Calculated properties

crystal & space group & system & expt. & functional & theoretical band gap [eV] \\
\hline
monoclinic Si & C2/m, #12 & uniaxial strain ∥ [100]: +2.4% & unstrained Si (diamond, Fd-3m): band gap = 1.11 eV (298 K) & optB88-vdW & 0.36 \\
Sr3GaPO7 & P63mc & - & - & PBE & 3.03 \\
cubic Pb2SnTiO6 & Fm-3m, #225 & ε_biax = -1.5% in the (001) plane & - & r2SCAN0 & 5.23 \\
quartz (SiO2) & P3_221, #154 & uniaxial strain ∥ [11-20]: +1% & unstrained SiO2 (quartz, P3121): band gap = 9.0 eV (approximate) & HSE06@PBE & 7.65 \\
monoclinic AgSbBr4 & P2/m, #10 & under 1 GPa pressure & - & PBEsol+D3(BJ) & 1.06 \\
BiSb3S3Te3 & - & sheet, +1.5% biaxial strain in its plane & - & HSE06 & 1.08 \\
cubic CaSi2 & P4_132, #213 & - & CaSi2 (3-layer polytype, R-3m): band gap = 0 eV (metallic, no gap) & HSE06+D3(BJ) & 0.00 \\
cubic ordered Sc0.25In0.75N & Pm-3m, #221 & - & - & SCAN & 0.53 \\